Computed values

When the lanthanum silicide La3Si2 (P4/mbm) (biaxially strained by -0.5% in the (110) plane) is calculated with SevenNet-0 (machine-learned potential), the volume is 27.9 Å³/atom.
When the iridium nickel silicide IrNiSi4 (P4/mmm) is calculated with LAK, the volume is 14.3 Å³/atom.
When hcp Os (under uniaxial strain of +2% in the [11-20] direction) is calculated with DFT-LDA, the volume is 13.8 Å³/atom. As measured, unstrained Os (P63/mmc) has a volume of 13.98 Å³/atom (diffraction).
We ran DFT (PBEsol) on MgCd2 intermetallic (C2/m) (biaxially strained by +2% in the (001) plane) and found that its volume is 21.0 Å³/atom.
When SnZrS3Se (P3m1) (biaxially strained by -1.2% in the (0001) plane) is calculated with MACE-MPA-0+D3(BJ) (machine-learned potential), the volume is 22.6 Å³/atom.
We ran SCAN on the yttrium indium aluminum oxide YIn2AlO6 (R3) (under uniaxial strain of +1.6% in the [0001] direction) and found that its volume is 12.1 Å³/atom.
When HfZrNb2O8 (Amm2) (+2% biaxial strain in the (001) plane) is calculated with DFT (PBEsol), the volume is 10.9 Å³/atom.
We ran SevenNet-l3i5 (machine-learned potential) on the hafnium molybdenum silicide HfMoSi (Pnma) (biaxially strained by +1.5% in the (001) plane) and found that its volume is 16.9 Å³/atom.
We ran DFT (PBE) on In3B3P5As (P3m1) (under uniaxial strain of -2% in the [0001] direction) and found that its volume is 18.7 Å³/atom.
When TaTe4 (P4/mcc) (-2.4% biaxial strain in the (001) plane) is calculated with DFT (PBEsol), the volume is 27.3 Å³/atom. When unstrained TaTe4 (P4cc) is measured, the volume is 28.89 Å³/atom (diffraction).
When the barium niobium sulfide BaNbS3 (P63/mmc) is calculated with r2SCAN meta-GGA, the volume is 23.7 Å³/atom.
When the indium gallium aluminum nitride InGaAl2N4 (I-4) (under uniaxial strain of -2.4% in the [100] direction) is calculated with PET-MAD-S 1.6 (machine-learned potential), the volume is 11.7 Å³/atom.
When TaCo4Al intermetallic (P-3m1) (AFM, alternating (11-20) planes) is calculated with DFT (PBE), the volume is 12.2 Å³/atom.
When the hafnium titanium silicide HfTi3Si8 (Amm2) (biaxially strained by -2% in the (100) plane) is calculated with DFT (PBEsol), the volume is 14.1 Å³/atom.
When Zn3Sn2As2O2 (I4/mmm) is calculated with r2SCAN meta-GGA, the volume is 17.0 Å³/atom.
When the barium copper phosphide BaCuP (P63/mmc) (under uniaxial strain of +1% in the [0001] direction) is calculated with vdW-DF, the volume is 25.4 Å³/atom.